Calculated properties

| Crystal | Space group | Case | Theory | Remark | Cell volume per atom [Å³/atom] | measured |
|---|---|---|---|---|---|---|
| WCo | P4/mmm | - | DFT (LDA) | - | 12.4 | - |
| YNbO4 | P2/c | at 7.5 GPa | rev-vdW-DF2 | - | 11.8 | YNbO4 (C2/c) at ambient pressure: volume = 12.22 Å³/atom (diffraction) |
| HfZnAl2 | P4/mmm | - | DFT-PBEsol | - | 16.2 | - |
| TlCs4Cl5 | I4 | +2.4% uniaxial strain along [100] | SevenNet-l3i5+D3(BJ) (machine-learned potential) | - | 40.5 | - |
| Ga5In3Se5S3 | P3m1 | -0.75% biaxial strain in the (0001) plane | DFT (LDA) | - | 23.7 | - |
| Al4Ni3Pt | Cmmm | - | SevenNet-l3i5 (machine-learned potential) | doubtful: it relaxed to a cell whose proportions differ from the given one's by over 8% | 12.8 | - |
| NbTaSi2As2 | P4mm | - | WC | - | 15.9 | - |
| PbLi2 | Cmcm | - | DFT-r2SCAN | - | 20.4 | - |
| In2Ga2Sb3As | P3m1 | - | DFT-PBEsol | - | 30.0 | - |
| CuAl2-type Ta2Ni | I4/mcm | - | DFT (LDA) | - | 14.8 | volume = 15.69 Å³/atom (diffraction) |
| Lu3LaS4TeSe | P1 | - | SG4 | - | 27.7 | - |
| ScBaSb | P4/nmm | - | DFT-PBEsol | - | 31.8 | - |